With HSE06@PBE, we obtain for B1 sodium fluoride(001) surface (4.5 Å thick film) a calculated direct band gap of 7.692 eV. Experimentally, bulk NaF (Fm-3m) has an optical gap of 10.71 eV.
With rSCAN, we obtain for β-silicon carbide(110) surface (18.6-Å-thick slab passivated with hydrogen) a calculated energy band gap of 1.99 eV. When bulk SiC (3C, F-43m) is measured, the band gap is 2.3 eV (indirect).
Calculations on Mn_{Cu} (site 1 of 2) in Cu3AsSe4 (I-42m) (sublattice concentration 1/12) with DFT-PBEsol yield a cell parameter a of 5.549 angstrom, a cell length c of 11.05 angstrom, an average distance from the dopant site to its 4 nearest neighbors of 2.373 angstrom and a volume change per atom of 0.961 %.
Calculations on Ga3Sc2Y2N7 (Imm2) with DFT-PBE (remark: doubtful: it includes the strain energy of another functional's geometry) yield a formation enthalpy of -0.94 eV atom⁻¹.
Calculations on spinel Y2CdSe4 (Fd-3m) with DFT-r2SCAN yield a CBM effective mass of 0.20 m_0.
Calculations on neutral Ba_{Sr} in BaSrF4 (P4/mmm) (24-atom host supercell) with DFT-PBEsol yield an avg. 1NN radial relaxation around the defect (+ outward, − inward) of 0.089 angstrom and a maximum host-atom displacement Δr_max of 0.089 angstrom.
With DFT-PBE, we obtain for Ni2PtCoSi4 (P21/m) a mean separation ⟨d⟩ between platinum and its 10 closest neighbors of 2.589 angstrom.
With DFT-PBE, we obtain for InSb3Se2Te4(010) surface (Cm) (8.4 Å thick film) an ionization energy of 5.19 eV.
Calculations on neutral V_{Sb} (site 2 of 2) in In5P3Sb2 (Cm) (30-atom cell, chemical potentials of the pure elements) with TPSS (remark: doubtful: it includes the strain energy of another functional's geometry) yield an E_form of 1.62 eV.
Calculations on Ge_{In} (4-fold site) in In2Ca2O5 (Ima2) (sublattice concentration 1/8) with DFT-PBE yield a substitutional energy of 0.15 eV.
With DFT-PBEsol, we obtain for TaSiC2(11-20) surface (P3m1) (6.4 Å thick film) an E_vac − EF of 4.18 eV.
Calculations on scandium phosphate (I-4) with DFT-PBE yield a volume per atom of 22.1 A^3/atom. When ScPO4 (I41/amd) is measured, the volume is 10.50 Å³/atom (diffraction).
With DFT-PBEsol, we obtain for neutral In_{i} in SnIn3Au2 (R3m) (24-atom host supercell) a maximum host-atom displacement Δr_max of 0.159 angstrom.
Calculations on CuRbBr3(010) surface (Pbcn) (18.3 Å thick film) with DFT (LDA) (remark: not the ground state; doubtful: it includes the strain energy of another functional's geometry) yield a surface energy σ of 0.19 J m⁻².
With DFT-PBE, we obtain for In2GaAlO6 (R3) a longitudinal wave velocity of the polycrystalline aggregate of 6.506 km/s, a transverse sound velocity vt of the polycrystalline aggregate of 3.558 km/s and a Debye temperature from elastic constants of 529.3 K.
Calculations on K2HCl(11-20) surface (R-3m) (6.4 Å thick film) with DFT-r2SCAN (remark: doubtful: it includes the strain energy of another functional's geometry) yield a surface energy σ of 0.31 J m⁻².